Computed values

crystal; space group; system; measured; theory; remark; result
ordered CdS0.5Te0.5; P3m1; -; -; B3LYP; -; calculated band gap 1.1 eV
YCuCoP2; I-4m2; -3% uniaxial strain parallel to [001]; -; CHGNet 0.3.0 (machine-learned potential); -; volume 14 Å³ per atom
rocksalt indium mononitride; -; biaxially strained by +1.5% in the (001) plane; unstrained InN (P63mc): volume = 15.39 Å³/atom (diffraction); DFT-PBE; -; volume 13 Å³ per atom
PbSi7C8; Pm; -; -; DFT-PBEsol; without LO-TO splitting; highest zone-center phonon frequency 928 cm⁻¹
GaBPSb; Pmm2; -; -; DFT-PBE; without LO-TO splitting; highest zone-center phonon frequency 687 cm⁻¹
Sn2SiGe3N8; Cm; -; -; PET-OMAD-S (machine-learned potential); -; bulk modulus 210 GPa
In2GaAs2Sb; P-3m1; biaxially strained by -0.8% in the (0001) plane; -; DFT-r2SCAN; -; "density of states within about 0.2 eV of the Fermi level 0.425 states/eV per atom; energy relative to the unstrained cell 1.029 meV/atom; mean in-plane stress, positive in tension -0.905 GPa"
HfZrSe4; P-3m1; -; -; MACE-MPA-0 (machine-learned potential); doubtful: it includes the strain energy of another functional's geometry; formation energy -1.3 eV per atom
layered LiCoO2; R-3m; +3% uniaxial strain along [0001]; -; DFT (LDA); -; "energy relative to the unstrained cell 4.191 meV/atom; uniaxial stress, positive in tension 5.868 GPa"
CuIn2; Amm2; P = 0.5 GPa; -; DFT-PBE; -; density of states within about 0.2 eV of the Fermi level 0.394 states/eV per atom
B2 RhMg; -; -; -; DFT-PBE; -; formation energy -0.4 eV per atom
CrMoN2; P63/mmc; +1.2% biaxial strain in the (0001) plane; -; CHGNet 0.3.0 (machine-learned potential); -; volume 9 Å³ per atom